First-principles data

Crystal & Symmetry & observed & Method & Volume per atom [Å³/atom] \\
\hline
Li$_4$Cu$_3$Cr$_3$Sb$_2$O$_{16}$ & #8 & - & r²SCAN+U & 10.0 \\
SrCuV2O7 & Pnma & volume = 13.35 Å³/atom (diffraction) & r²SCAN+U & 13.3 \\
La8RuAg2 & C2/m & - & r²SCAN & 31.5 \\
Y$_3$Pt$_3$InSn$_2$ & #38 & - & r²SCAN & 21.6 \\